Calculated properties

At the SG4 level, Ta2SnS6 (C2/m) shows a density of states within about 0.4 eV of the Fermi energy of 0.161 states/eV per atom.

According to r2SCAN, Ag5Li3 (P4/mmm) has a mean atomic volume of 17.6 A^3/atom.

At the LDA level, V2MoO8 (C2/m) shows a density of states within about 0.4 eV of the Fermi energy of 0.165 states/eV per atom.

Experiment gives unstrained CdAl2Se4 (I-4) a band gap of 3.08 eV (13 K, optical energy gap). At the HSE06@PBE level, defect chalcopyrite CdAl2Se4 (I-4) (-0.8% biaxial strain in the (001) plane) shows a calculated electronic band gap of 2.99 eV.

At the PBEsol+SOC level, CoPt2Ni8 (C2/m) (biaxial ε∥ = -1%, (010) plane) shows a density of states within about 0.4 eV of the Fermi energy of 1.404 states/eV per atom, a largest on-site spin moment of 1.834 μB and a maximum absolute local orbital moment of 0.082 μB.

At the SOGGA11 level, Mg5Y3 (I4/mmm) shows a density of states within about 0.2 eV of the Fermi energy of 0.818 states/eV per atom.

According to MS-B86bl, SrAuZnAs2 (I-4m2) (remark: doubtful: it includes the strain energy of another functional's geometry) has a formation energy per atom of -0.53 eV per atom.

According to LDA, post-aragonite calcium carbonate (Pmmn) (remark: doubtful) has an electron effective mass m* of 1.93 m_e.

According to MACE-MPA-0 (machine-learned potential), Cu2ZnGaTe4 (C2) has an energy difference ΔE with respect to the I-42m ordered configuration of -1.461 meV per atom.

According to optB88-vdW, C2H9N4O4Bi (Cc) (remark: doubtful: it includes the strain energy of another functional's geometry) has a formation energy per atom of -0.70 eV per atom.

According to SevenNet-l3i5 (machine-learned potential), Pb2BeSnTe4 (P2/m) has a softest optical mode frequency at q = 0 (negative if unstable) of -220.4 cm-1.

According to HLE17, ZrSi5C6 (P-4m2) has a reciprocal of the direction-averaged inverse hole effective mass of 0.703 m_e.